Calculated properties

Bi4SnTe7 [P-3m1]
functional: vdW-DF3-opt2
cell volume per atom: 34.1 A^3/atom

GdBr₂Cl [C2/m, no. 12]
functional: r2SCAN+rVV10
cell volume per atom: 34.2 A^3/atom

Rh₇MnSe₃₆Cl₂₄ [P1, no. 1]
functional: r2SCAN+rVV10
cell volume per atom: 25.9 A^3/atom

SnZr₃O₈ [I4̄2m, no. 121]
functional: DFT-r2SCAN
cell volume per atom: 11.4 A^3/atom

Mg2GeO4 [Fd-3m]
functional: PBE0
cell volume per atom: 10.0 A^3/atom
experiment: volume 10.01 Å³/atom (diffraction)

ordered AgIn₀.₅Ga₀.₅Se₂ [I4̄, no. 82]
functional: DFT-r2SCAN
cell volume per atom: 26.4 A^3/atom

NiSrO₃ [P6₃22, no. 182]
functional: r2SCAN+U
cell volume per atom: 13.7 A^3/atom

Ag₈IrGe₈Si₇P₂₄ [Cm, no. 8]
functional: DFT-r2SCAN
cell volume per atom: 20.1 A^3/atom